First-principles data

Calculations on Zr8Sn4CN3 in P-3m1 with r2SCAN yield an average volume per atom of 18 Å3/atom. With r2SCAN, we obtain for ordered Rb₀.₂₅Na₀.₇₅Ag₂ in No. 160 an average volume per atom of 22 Å3/atom. With PBEsol, we obtain for Sc₅Ge₄ in No. 62 an average volume per atom of 19 Å3/atom. With r2SCAN, we obtain for Hf₃AuN in No. 63 an average volume per atom of 17 Å3/atom. Calculations on BiOSe in I4/mmm with r²SCAN+rVV10 yield an average volume per atom of 20 Å3/atom. Calculations on Ca₂CdSb₂ in No. 62 with r2SCAN yield an average volume per atom of 30 Å3/atom. In experiments on it, the volume is 29.25 Å³/atom (120 K, diffraction). Calculations on Sc₂Mg₂Ag in No. 139 with r2SCAN yield an average volume per atom of 22 Å3/atom. Calculations on Y₈RuSi₇O₂₈ in No. 8 with r²SCAN0 yield an average volume per atom of 13 Å3/atom. Calculations on ScTaN₂ in No. 166 (spin-unpolarized) with r2SCAN yield an average volume per atom of 11 Å3/atom. Calculations on Sr₂MoO₅ in No. 1 with HSE06 yield an average volume per atom of 17 Å3/atom. With HSE06+D3, we obtain for NdZnSbO in No. 129 an average volume per atom of 20 Å3/atom. With r²SCAN+rVV10, we obtain for Ca₃C₃Cl₂ in No. 63 an average volume per atom of 18 Å3/atom.